DFT results

formula & symmetry & case & lab value & method & remark & theoretical band gap [eV] \\
\hline
tetragonal VPO$_5$ & No. 135 & uniaxial strain ε = +2% along [001] & - & evGW0@r²SCAN & - & 4.52 \\
tetragonal Al$_2$AuCuSe$_4$ & No. 82 & under 4 GPa pressure & - & HSEsol & - & 1.90 \\
rhombohedral OsPbF$_6$ & No. 148 & - & - & HISS & doubtful & 3.11 \\
rhombohedral Bi$_2$CuK$_4$Rb & No. 166 & - & - & M06-HF & - & 4.62 \\
hexagonal ZnS & No. 186 & under 2.5 GPa pressure & ZnS (β (cubic)) at ambient pressure: band gap = 3.6 eV (direct) & HSE06 & - & 3.55 \\
Ba4Pd4Li3AuZn4 & R3m & - & - & HSE06 & - & 0.00 \\
tetragonal Ni$_4$Mn$_2$SiGe & No. 123 & - & - & PBEsol+DMFT & - & 0.00 \\
tetragonal Ru$_4$MoGe$_3$ & No. 139 & - & - & GAM & - & 0.00 \\
tetragonal AlRh$_2$Mn$_2$Ti$_2$Ge & No. 115 & - & - & HSE06 & - & 0.00 \\
8H-SiC & P63mc & -1.6% biaxial strain in the (11-20) plane & unstrained SiC (8H, P63mc): band gap = 2.86 eV (indirect, exciton gap) & DD-PBE0 & - & 2.48 \\
cubic InN & - & shear strain of +4.5% between the [110] and [001] directions & unstrained InN (zincblende, F-43m): band gap = 0.61 eV (direct) & HSEsol & - & 0.44 \\
tetragonal IrTi$_2$Ge$_2$ & No. 127 & - & - & PBEsol+DMFT & - & 0.00 \\
monoclinic SnHgS & No. 11 & - & - & HISS+SOC & - & 0.00 \\
1T-HfS$_2$ & No. 164 & uniaxial strain ε = +1% along [0001] & unstrained HfS2 (P-3m1): band gap = 2.02 eV (300 K, transmittance and thermoreflectance) & rev-vdW-DF2 & - & 0.95 \\
Zn3CuO & Pm-3m & on the lattice of Ni3CuO & - & BEEF-vdW & - & 0.00 \\
H-phase AlTi$_2$N & - & - & band gap = 0 eV (MAX phase, a metal, no gap) & r²SCAN & - & 0.00 \\
orthorhombic CuSrTe$_2$ & No. 63 & - & - & vdW-DF-cx & - & 0.00 \\
TaP & I41md & -2% uniaxial strain along [001] & unstrained TaP (I41md): band gap = 0 eV (metallic, no gap) & r²SCAN+rVV10 & - & 0.00 \\
tetragonal BAs & No. 136 & at the lattice parameters of BP & unstrained BAs (zincblende, F-43m): band gap = 1.83 eV (single crystal, UV-Vis transmission) & r²SCAN & - & 0.31 \\
triclinic C$_{13}$H$_6$Se$_{12}$ & No. 2 & - & - & HSE06+D3(BJ) & - & 1.15 \\
trigonal Y$_4$AgLi$_3$Se$_8$ & No. 164 & - & - & HSE12s & - & 1.99 \\
monoclinic SnZn$_2$As$_3$ & No. 9 & - & - & HSE06 & - & 0.00 \\
tetragonal CoW$_6$Ta & No. 123 & at the lattice parameters of TaW$_6$Mo & - & v2-sregTM & - & 0.00 \\
cubic MnCrVGe & No. 216 & uniaxial strain ε = -3.6% along [110] & - & PBEsol+DMFT & - & 0.00 \\